Simulation summary

Ag6 Au2 S1 Te3 [No. 5] was studied in r2SCAN+rVV10, where its theoretical band gap equals 0.36 eV. TaO2 [P-3c1] (no spin) was studied in r2SCAN meta-GGA, where its volume equals 12.2 Å³/atom. Measurements on TaO2 (I41/a) find a volume of 11.31 Å³/atom (diffraction). Within r2SCAN meta-GGA, Ir3 Si4 W1 [No. 146] is found to have a volume of 14.2 Å³/atom. Within r2SCAN+rVV10, Cd1 Cs2 I6 Sr1 [No. 14] is found to have a shear modulus of 8 GPa and a Young's modulus of 20 GPa. NbN2 [C2/m] was studied in r2SCAN meta-GGA, where its energy of formation equals -0.91 eV/atom. Within r2SCAN+rVV10, Cr2InAs3 [P-3m1] is found to have an energy of formation of -0.22 eV/atom. ZnFeAuSe3 [P4/nmm] was studied in r2SCAN+rVV10, where its energy of formation equals -0.18 eV/atom. Within r2SCAN meta-GGA, Mn1 N5 Y4 [No. 2] is found to have a largest atomic moment of 2.99 μB, a magnetisation of 0.00 T and a lead of parallel spins over the best other order of -240 meV per magnetic atom. Within r2SCAN meta-GGA, Ga1 Mn2 Ni3 [No. 65] is found to have a largest atomic moment of 3.71 μB, a magnetisation of 1.52 T, a size of the spin polarisation at Fermi level of 7 % and a lead of parallel spins over the best other order of 23 meV per magnetic atom. F2 I2 Si1 [No. 42] was studied in diffusion Monte Carlo on cohesion (with LDA's fixed nodes), where its cohesive energy by diffusion Monte Carlo equals 3.66 eV per atom. Within r2SCAN+U, Ga1 O5 Pt1 Y1 [No. 55] is found to have a volume of 11.6 Å³/atom. Within r2SCAN meta-GGA, Li1 O2 Ti1 [No. 26] is found to have a net moment of 0.13 μB/atom. Mg1 O4 Si1 V1 (110) [No. 74] was studied in r2SCAN+U (remark: may be polar), where its surface energy equals 2.02 J/m2. Co3 Ni1 U4 (100) [No. 115] was studied in r2SCAN meta-GGA, where its surface energy equals 1.99 J/m2. Within r2SCAN+DMFT at 600 K with a fixed double counting, paramagnetic, Co1 Dy1 Ge1 [No. 62] (remark: 4f levels left out; 4f moments left out) is found to have a paramagnet's gap by DMFT of 0.0 eV, a mass enhancement by DMFT of 1.40, an electronic heat capacity coefficient γ by DMFT, per formula unit of 6.5 mJ/(mol K²), a largest instantaneous local moment along one axis by DMFT of 1.45 μB and a paramagnet's largest lasting local moment along one axis by DMFT of 0.20 μB. Within HSE06 hybrid DFT, Cr3 S12 Y2 [No. 2] is found to have a volume of 20.7 Å³/atom.